antiperovskite Sr3SnO (#221) by PBEsol → volume 26.5 Å³/atom
ordered PbS0.2Se0.4Te0.4 (#166), R-3m order with 14% unlike pairs by r2SCAN → volume 30.9 Å³/atom
cubic ScB12, at 6 GPa by BEEF-vdW → volume 7.6 Å³/atom; vs experiment: ScB12 (Fm-3m) at ambient pressure: volume 7.80 Å³/atom (diffraction)
GeBiS (#12) by r2SCAN+rVV10 → volume 26.9 Å³/atom
ordered LaIr2Ge0.5Si1.5 (#115), -2.4% biaxial strain in the (001) plane by N12 → volume 16.9 Å³/atom
Ag3InSb2 (Cmcm) by PBEsol → volume 22.7 Å³/atom
ordered In0.75Al0.25P0.75As0.25 (#8) by r2SCAN → volume 24.9 Å³/atom
FrCsAu6Se4 (#12), +1.6% biaxial strain in the (010) plane by HSE06 → volume 35.4 Å³/atom